Computed values

SrLaGa8 (C2/m), +1.5% equibiaxial strain in (001) by PET-MAD-S 1.6 (machine-learned potential) → volume 20.7 Å³/atom
HfZrNi2Au2Al2 (P3m1) by DFT-LDA → volume 15.7 Å³/atom
CsOsF6 (R-3m), +0.5% uniaxial strain along [1-100] by r²SCAN → volume 18.4 Å³/atom
Si4H11NO2Te (Pmn2_1) by r²SCAN+D3(BJ) → volume 13.8 Å³/atom
NaCdI3 (R-3), +1% biaxial strain in the (0001) plane by r²SCAN → volume 37.1 Å³/atom
NbMo2S3Se3 (Cm) by HSE06+D3(BJ) → volume 18.0 Å³/atom
Ag4Sn (R-3m) by PET-OMat-S (machine-learned potential) → volume 19.6 Å³/atom
ScAl2Ga2N5 (I-4m2), +0.5% equibiaxial strain in (001) by GGA-PBEsol → volume 11.6 Å³/atom
WAl4 (I4/m) by mBEEF → volume 14.9 Å³/atom
NbAg2 (P6/mmm) by HSE → volume 17.1 Å³/atom
BaZnO2 (P3_121), -0.8% equibiaxial strain in (10-10) by HSE → volume 16.7 Å³/atom [lab value: unstrained BaZnO2 (P3121): volume = 17.00 Å³/atom (diffraction)]
PbTe (P63/mmc) by WC → volume 33.8 Å³/atom [lab value: PbTe (Fm-3m): volume = 33.36 Å³/atom (120 K, diffraction)]
SrRu2S6 (P-31m) by SOGGA11 → volume 18.6 Å³/atom
Cs3InBr6 (Fm-3m) by r²SCAN → volume 44.0 Å³/atom
InGa2BP4 (Imm2) by HSE → volume 19.2 Å³/atom
Ca4Bi4O8IBr3 (Cm) by MACE-MPA-0 (machine-learned potential) → volume 21.3 Å³/atom
ordered Sn1.5Si1.5P4 (Pm) by DFT-LDA → volume 22.7 Å³/atom
LiNbIrAl (P-42m) by HSEsol → volume 14.4 Å³/atom
Mo3Co4Sn2 (P-3m1) by GGA-PBEsol → volume 14.0 Å³/atom
WIr2 (C2/m) by r²SCAN → volume 14.7 Å³/atom
Lu2ScAgO6 (P-1) by r²SCAN → volume 12.4 Å³/atom
In3GaAl2Sb5P (Cm) by PET-MAD-S 1.6 (machine-learned potential) → volume 30.3 Å³/atom
ordered In1.5Al0.5O3 (R3), under 9 GPa pressure by GGA-PBEsol → volume 11.0 Å³/atom
CI3F3Si (C2/m), under 1.5 GPa pressure by r²SCAN+D3(BJ) → volume 25.2 Å³/atom